First-principles data

| Crystal | Symmetry | System | Functional | Remark | Result | measured |
|---|---|---|---|---|---|---|
| La8Sb3As2S3 | #12 | - | HSE | - | calculated band gap Eg 0.0 eV | - |
| Sc2PdSi2 | #127 | - | HSE | - | density of states within about 0.2 eV of the Fermi energy 0.384 states/eV per atom | - |
| ZrPdNiSn | F-43m | Nb substituting for Zr, 1 in 8 | r²SCAN | - | density of states within about 0.4 eV of the Fermi energy 0.464 states/eV per atom | - |
| CdZn5SSe5 | Cm | neutral Zn vacancy (site 2 of 5), 36-atom cell | LDA | - | calculated maximum bandgap in the neighbourhood of the Fermi energy 1.094 eV; calculated energy gap between occupied and unoccupied states 0.000 eV | - |
| PdNiIn4 | #69 | - | r²SCAN | - | lattice constant a 8.973 angstrom; lattice constant b 8.973 angstrom; c 11.74 angstrom | - |
| HfNb3WC5 | #160 | neutral C vacancy (site 4 of 5), 40-atom cell, from the pure elements | r2SCAN+SOC | - | defect formation energy -0.3 eV | - |
| Sc3FeC4 | Immm | - | LDA | doubtful: it includes the strain energy of another functional's geometry | formation energy -0.6 eV per atom | - |
| Al3N2P | #36 | - | MACE-MPA-0 (machine-learned potential) | - | θD from the mean sound velocity 656.4 K | - |
| GeSi15 | R3 | Sb substituting for Si (site 5 of 7), 1 in 30 | GGA-PBEsol | - | ΔE_sub 0.6 eV | - |
| TiPtCuAl | #216 | (110) surface plane, 6.5 Å film | HSE | - | E_vac − EF 4.5 eV | - |
| Sn2HgS3 | #139 | (100) surface plane, 3.9 Å film | HSE | - | calculated band gap Eg 2.3 eV | - |
| Sn4PtS9Se | #8 | - | HSE06+D3(BJ) | - | calculated minimum vertical band gap 2.140 eV | - |
| MoRh7 | Fm-3m | - | HSE | - | density of states within about 0.4 eV of the Fermi energy 0.769 states/eV per atom | - |
| NbMoAs2 | #7 | - | r²SCAN | - | bulk modulus B0 183 GPa | - |
| La5Si3O | #69 | neutral La vacancy (17-fold site), 36-atom cell | HISS | - | density of states within about 0.4 eV of the Fermi energy 0.473 states/eV per atom | - |
| VPt8 | #139 | - | HSEsol | - | density of states within about 0.2 eV of the Fermi energy 0.771 states/eV per atom | - |
| Ti5Co3 | #123 | Pd substitutional on Co (13-fold site), 1 in 12 | GGA-PBEsol | - | density of states within about 0.4 eV of the Fermi energy 0.990 states/eV per atom; spin polarisation near the Fermi level 0.33 %; net spin magnetization integrated over the cell 2.284 μB; maximum site-projected spin moment 0.467 μB | - |
| LiMgH3 | #148 | - | PET-OMat-S+D3(BJ) (machine-learned potential) | - | C44 40.58 GPa; ν (Hill average) 0.141; longitudinal acoustic velocity (polycrystalline average) 8.608 km s⁻¹; transverse elastic wave velocity in the polycrystal 5.565 km s⁻¹; θD from the mean sound velocity 874.7 K | - |
| zinc molybdate | #13 | Se substitutional on O (3-fold site), 1 in 32 | DSH+SOC | - | calculated maximum bandgap in the neighbourhood of the Fermi energy 2.544 eV; calculated energy gap between occupied and unoccupied states 2.544 eV | ZnMoO4 (P2/c): optical gap 3.17 eV (at an unstated temperature, by optical absorption, on a powder of microcrystals) |
| CaMg6Cu6 | #191 | neutral Mg vacancy (14-fold site), 39-atom cell | GGA-PBEsol | - | density of states within about 0.4 eV of the Fermi energy 0.419 states/eV per atom | - |
| NaCaVO4 | Cmcm | W substituting for V, 1 in 4 | GGA-PBEsol | doubtful: two programs disagree under PBEsol | ΔE_sub 2.9 eV | - |
| K2CdPbO4 | #10 | - | mBEEF | - | calculated band gap Eg 1.3 eV | - |
| LaIr2Ga2 | #129 | neutral Ir vacancy (4-fold site), 30-atom cell, from the pure elements | PET-MAD-S 1.6 (machine-learned potential) | - | defect formation energy 1.1 eV | - |
| ZnSeF | #5 | (100) surface plane, 17.0 Å film | GGA-PBEsol | - | VBM depth below vacuum 5.8 eV | - |
| magnesium orthosilicate | #164 | Be substitutional on Si, 1 in 6 | r²SCAN | - | lattice constant a 5.911 angstrom; c 4.788 angstrom; average nearest-neighbor distance at the 4-coordinate dopant site 1.646 angstrom; per-atom volume change ΔV/V0 -0.701 % | - |
| ordered Sn0.25Ge0.6875Si0.0625 | #156 | - | r2SCAN+SOC | - | density of states within about 0.4 eV of the Fermi energy 0.131 states/eV per atom | - |
| ordered MgIn4.5Ga0.5 | #123 | neutral In self-interstitial, 24-atom cell | r²SCAN | doubtful | density of states within about 0.4 eV of the Fermi energy 0.362 states/eV per atom | - |
| ordered Cd0.4Hg0.4Zn0.2Te | #119 | - | SevenNet-l3i5 (machine-learned potential) | - | softest optical mode frequency at q = 0 (negative if unstable) 19.48 cm^-1 | - |
| CsNa2F3 | Immm | (010) surface, 11.4 Å film | GGA-PBEsol | - | surface formation energy 0.3 J/m2 | - |
| Ca2Cu4Zn3Al | P-4m2 | neutral Al-on-Cu antisite (site 3 of 3), 30-atom cell | r²SCAN | - | density of states within about 0.4 eV of the Fermi energy 0.406 states/eV per atom | - |
| Hg3SSeTe | Imm2 | As substituting for S, 1 in 5 | r²SCAN | - | lattice constant a 4.421 angstrom; lattice constant b 4.416 angstrom; c 18.63 angstrom; average nearest-neighbor distance at the 4-coordinate dopant site 2.578 angstrom; per-atom volume change ΔV/V0 0.270 % | - |
| rutile-type silicon dioxide | - | As substitutional on Si, 1 in 8 | HSE | doubtful: a missing or small moment may come from starting with too little spin, or none | calculated maximum bandgap in the neighbourhood of the Fermi energy 3.183 eV; calculated energy gap between occupied and unoccupied states 0.000 eV; net spin magnetization integrated over the cell 0.000 μB; maximum site-projected spin moment 0.000 μB | undoped SiO2 (P42/mnm): optical gap 8.75 eV (single crystal, 290 K, optical absorption threshold) |